Calculated properties

CsLiMoO4 [F-43m] by HSE06 → theoretical least direct gap 6.12 eV, density 3.32 g/cm³, energy above competing phases -29 meV/atom; vs measured: optical gap = 4.2 eV (single crystal, optical absorption edge)
TiEuNaO4 [#63] by r2SCAN → theoretical least direct gap 0.68 eV
YbRbBr3 [#62] by HSE06 → theoretical least direct gap 3.06 eV
Mg3TeO6 (magnesium orthotellurate) [#146] by PBE → theoretical least direct gap 2.96 eV
PdNa2Br6 [#148] by HSE06 → theoretical least direct gap 2.05 eV
Hf2CrMn2N5 [#11] by r²SCAN+rVV10 → theoretical least direct gap 0.51 eV
Cs2SF6 [#225] by HSE06 → theoretical least direct gap 5.25 eV
BaTb2O4 [Pnma] by HSE06 (remark: 4f levels left out) → theoretical least direct gap 4.72 eV
RhLiSi2O6 [#15] by HSE06 → theoretical least direct gap 3.92 eV
AuNaF2 [#166] by HSE06 → theoretical least direct gap 4.08 eV
CeRb2F6 [#225] by r²SCAN+U → theoretical least direct gap 3.81 eV
HfLiRbF6 [#63] by HSE06 → theoretical least direct gap 9.43 eV
HfBi2TeO7 [#1] by HSE06 → theoretical least direct gap 3.76 eV
ZnAgCsS2 [#67] by HSE06 → theoretical least direct gap 3.26 eV; vs measured: band gap = 2.12 eV (UV-vis diffuse reflectance)
PBr4 [#166] by HSE06 → theoretical least direct gap 2.41 eV
Rb3As7 [Cm] by HSEsol → theoretical least direct gap 2.40 eV, density 3.64 g/cm³